Computed values

DFT (LDA) predicts that AsNbO4 (Cmmm) has a volume of 12 Å3/atom.

optB88-vdW gives cubic MgPtAgGa (F-43m, cubic) a volume of 17 Å3/atom.

DFT-PBE gives CaF2-type CoSi<sub>2</sub> a volume of 13 Å3/atom. In experiments on it, the volume is 12.87 Å³/atom (diffraction).

SevenNet-l3i5 (machine-learned potential) predicts that orthorhombic Li<sub>2</sub>CoCl<sub>4</sub> (Cmmm, orthorhombic) has a volume of 19 Å3/atom.

DFT-PBE gives α-CuInSe<sub>2</sub> ([001] axis strained uniaxially by -3%) a volume of 25 Å3/atom. As measured, unstrained CuInSe2 (I-42d) has a volume of 24.30 Å³/atom (293 K, diffraction).

SevenNet-0 (machine-learned potential) predicts that HgZn3S2Se2 (P3m1) has a volume of 24 Å3/atom.

SevenNet-l3i5 (machine-learned potential) gives cubic InAlP<sub>2</sub> (F-43m, cubic) a volume of 23 Å3/atom.

MACE-MPA-0 (machine-learned potential) predicts that tetragonal LiSnO<sub>3</sub> (P4mm, tetragonal) has a volume of 14 Å3/atom.